crystal  space group  system  functional  remark  result  measured
Li$_2$PtGa  F-43m  +1.5% (110) biaxial strain  GGA-PBEsol  -  density of states within about 0.2 eV of the Fermi energy 0.342 states/eV per atom; mean Fermi velocity ⟨v$_F$⟩ 8.573 10⁵ m/s; strain energy E$_s$ 2.955 meV/atom; direction-averaged in-plane stress σ$_{ip}$ (positive for tension) 2.360 GPa  -
MoSe$_2$  -  2D form  r²SCAN  -  m$_h$* (harmonic average over directions) 0.624 m_e  -
ScBi2AlO6  R3  +1% biaxial strain in the (0001) plane  GGA-PBEsol  doubtful  m$_h$* (harmonic average over directions) 2.025 m_e  -
LiAsF6  R-3  -1% uniaxial strain along [11-20]  GGA-PBEsol  -  strain energy E$_s$ 0.177 meV/atom; uniaxial stress (tension positive) -0.301 GPa  -
KLaRuO$_4$  I4mm  +4.5% (001) biaxial strain  r²SCAN  -  calculated electronic band gap 0.00 eV  -
NbMoCN  P3m1  +2.4% biaxial strain in the (0001) plane, other dimensions held  WC  -  density of states within about 0.2 eV of the Fermi energy 0.385 states/eV per atom  -
TiNb$_2$CN$_2$  P-3m1  -  MACE-MPA-0 (machine-learned potential)  without LO-TO splitting  ω$_{max}$(Γ) 506 cm⁻¹  -
Zr2Mo2InTe8  Imm2  -0.5% biaxial strain in the (001) plane  GGA-PBE  -  net magnetization 0.04 μB/atom  -
HgCl  I4/mmm  -  SevenNet-0+D3(BJ) (machine-learned potential)  -  mean atomic volume 27.9 Å³/atom  volume 27.35 Å³/atom (diffraction)
GeSiN$_2$O  P1  ordered, space group P1, 62% unlike pairs  LDA  -  energy per atom referenced to the Cm atomic arrangement -2.636 meV/atom  -
BiInGa$_2$O$_6$  P-3m1  -  HSE  -  calculated lowest direct band-gap energy E$_{dir}$ 3.070 eV  -
ferruccite (NaBF4)  Cmcm  -  RPBE  doubtful  m$_h$* (harmonic average over directions) 7.588 m_e  -
WCr$_2$Si$_6$  C222  -1% (001) biaxial strain  GGA-PBEsol  -  maximum first-shell W–neighbour separation r$_{max}$ 2.553 angstrom; strain perpendicular to the (001) plane 0.563 %  -
V$_2$N$_3$  P-3m1  -  GGA-PBE  -  density of states within about 0.2 eV of the Fermi energy 0.478 states/eV per atom  -
Ir4SiGe  P-6m2  -  GGA-PBEsol  -  heat of formation -0.18 eV atom⁻¹  -
rhombohedral BiO6ScTi2  R3, rhombohedral  -  SevenNet-l3i5 (machine-learned potential)  -  mean atomic volume 11.9 Å³/atom  -